* MoN3Nb2 (No. 187), ε_[1-100] = -1.5%, uniaxial: PBE theoretical E_gap 0.00 eV
* SnGeSeTe (Pmm2), +1.5% biaxial strain in the (001) plane: PBEsol strain-induced change in total energy 3.669 meV per atom, half-trace of the in-plane stress tensor (compression negative) 1.476 GPa
* Al3As2P (No. 156): r2SCAN Debye temperature derived from elastic moduli 448.0 K
* MgPb2TeO6 (Fm-3m): r2SCAN E_f -1.62 eV/atom
* IrCu2 (P-3m1): WC (remark: doubtful) average v_F 3.971 10⁵ m/s
* Ca6N2PSb (No. 123): PBEsol mass density 3.283 g/cc, mean nearest-neighbor separation 2.555 Å, cell length a 4.741 Å, lattice constant c 9.480 Å, Sb-site bond length averaged over the 12 nearest neighbours 3.387 Å
* ordered Sc0.5Al0.5N (No. 8), +3% [001] uniaxial strain, lateral dimensions fixed: PBE average electron effective mass 1.45 m₀
* HfPtSe4 (No. 12), -1.5% (100) biaxial strain, out-of-plane dimension fixed: r²SCAN+D3(BJ) mean nearest-neighbor separation 2.557 Å, minimum first-shell distance around Se 2.532 Å, longest Se bond length in the first coordination shell 2.653 Å
* cubic CsSnBr3 (Pm-3m), +1.6% biaxial strain in the (001) plane: PBEsol average electron effective mass 0.09 m₀
* AgLaOSe (No. 109): PBEsol cell length a 4.733 Å, lattice constant c 13.96 Å, mass density 7.257 g/cc, mean nearest-neighbor separation 2.353 Å, minimum first-shell distance around La 2.259 Å, longest La bond length in the first coordination shell 2.259 Å
* KLaSe6Ti2 (No. 123): r2SCAN average volume per atom 25.0 Å^3/atom
* magnesium ditelluride (No. 194): LDA average volume per atom 32.4 Å^3/atom [observed: MgTe2 (Pa-3): volume = 28.89 Å³/atom (diffraction)]